At the PET-MAD-S 1.6 (machine-learned potential) level, Cd6SSe5 (space group Cmmm) shows a formation energy of -0.7 eV/atom.
At the DFT-PBEsol level, Y4CuZn2Ga (space group R-3m) shows a C33 of 127.7 GPa, a C44 of 31.75 GPa, a Poisson's ratio ν_H in the Hill approximation of 0.288, a longitudinal acoustic velocity (polycrystalline average) of 4.419 km/s, a transverse sound velocity v_t of the polycrystalline aggregate of 2.413 km/s and a θ_D^el of 288.4 K.
At the DFT-r2SCAN level, W2Mo8AlNi (space group P-1) shows a cell volume per atom of 15 Å3/atom.
According to DFT-r2SCAN, Ni8CuRhAl10 (space group I4/mmm) has a formation energy of -0.7 eV/atom.
According to DFT-r2SCAN, TaW (space group R3) has a cell volume per atom of 17 Å3/atom.
At the r2SCAN+rVV10 level, Cu3P2O8 (space group R3) (remark: not the ground state) shows a largest local magnetic moment (spin contribution) of 0.700 Bohr magnetons. In the lab, Cu3P2O8 (P-1) shows an ordered moment of 0.68 μB (for Cu).
According to DFT-HSE06, the BaAgBiS3 (001) surface (space group P21/m) (thickness t = 8.8 Å) has an E_vac − E_CBM of 3.3 eV.
According to DFT-PBEsol, the MgCd4Se5 (100) surface (space group I-4) (thickness t = 4.8 Å) has a calculated E_g (direct) of 1.645 eV.
According to DFT (LDA), an Al substitutional on Ge (next to 4 Cu and 4 V) in ZrVCu2Ge4 (space group P4mm) (on 1 of 16 sublattice sites) (remark: doubtful: it includes the strain energy of another functional's geometry) has a substitution energy of -0.2 eV.
At the DFT-r2SCAN level, a neutral vacancy on the As sublattice (next to 3 Al and 1 In) in InAl5As6 (space group C2) (supercell of 48 atoms) shows a calculated largest gap near E_F of 0.796 eV and a calculated highest occupied to lowest unoccupied eigenvalue gap of 0.178 eV.
According to DFT-PBEsol, the Co3Pt2Ni4 (110) surface (space group C2/m) (thickness t = 9.7 Å) has a mean nearest-neighbour (NN) spacing of 2.446 Å, a z_max − z_min of the slab's atomic positions of 8.545 Å and a minimum atomic pair distance r_min of 2.394 Å.
At the DFT-r2SCAN level, a neutral Ti vacancy in TiAl3 (space group R-3m) (36-atom cell) shows a mean radial displacement of the defect's first coordination shell (positive outward) of 0.024 Å and a maximum host-atom displacement of 0.071 Å.
According to r2SCAN+SOC, a Zr substitutional on vanadium in Cr3Si-type V3Pt (on 1 of 24 sublattice sites) has an electronic DOS in a window of about ±0.4 eV centered on the Fermi energy of 1.113 states/eV per atom.
According to DFT-HSE06, a Zn substitutional on Mn (next to 2 Ir and 10 Mn) in Mn5Ir (space group P-62m) (on 1 of 30 sublattice sites) (remark: doubtful: the reference from which the result counts may be unsound) has a substitution energy of -1.7 eV.
At the PET-OMat-S (machine-learned potential) level, the In2PSb (010) surface (space group Cm) (thickness t = 6.6 Å) shows a surface formation energy of 0.4 J m-2.
According to DFT-r2SCAN, Ba2SiTe4 (space group P21/m) has a cell volume per atom of 38 Å3/atom.
According to DFT-PBEsol, SrNi2Ga2 (space group P4/nmm) has a bulk modulus B_0 of 88 GPa.
According to DFT-PBEsol, the MgPbSSe (11-20) surface (space group P-6m2) (thickness t = 7.9 Å) has an ionization potential of 5.2 eV.
At the DFT-PBEsol level, the Au4Ag3In2 (001) surface (space group C2/m) (thickness t = 8.4 Å) shows a work function of 4.5 eV.
At the PBEsol+D3 level, Ca2LaSbO6 (space group P21/c) shows a calculated bandgap energy of 3.5 eV.
At the SOGGA level, Li3PTe4 (space group Pmn21) shows a formation energy of -0.4 eV/atom.
At the DFT-PBEsol level, a Hf substitutional on Y in YRhZn4 (space group F-43m) (on 1 of 4 sublattice sites) shows a substitution energy of 1.0 eV.
According to DFT-PBEsol, a Ni substitutional on Al in Zr2FeAl3 (space group P63/mmc) (on 1 of 18 sublattice sites) (remark: not the ground state; doubtful) has a lattice parameter a of 5.184 Å, a lattice constant c of 8.275 Å, an average bond length at the dopant site (12 nearest neighbors) of 2.761 Å and a relative change in mean atomic volume of -0.932 %.
According to DSH, a neutral vacancy on the As sublattice in ThCdNAs (space group R-3m) (supercell of 32 atoms) has a calculated highest occupied to lowest unoccupied eigenvalue gap of 0.000 eV.